As measured, Sb2Se3 (Pnma) has a volume of 26.92 Å³/atom (diffraction).
Q: What does r²SCAN+D4 give for rhombohedral Sb2Se3 [R-3m]?
A: The mean atomic volume is 27.4 Å³/atom.

Task: estimate the r2SCAN meta-GGA result for Gd16O39Si8 [P1].
Answer: mean atomic volume 13.1 Å³/atom

Task: estimate the r2SCAN meta-GGA result for Mn5GeB2 [I4/mcm].
Answer: mean atomic volume 10.7 Å³/atom

Task: estimate the HSE06 hybrid DFT result for Al4As6Ga3Sb [C2].
Answer: mean atomic volume 23.7 Å³/atom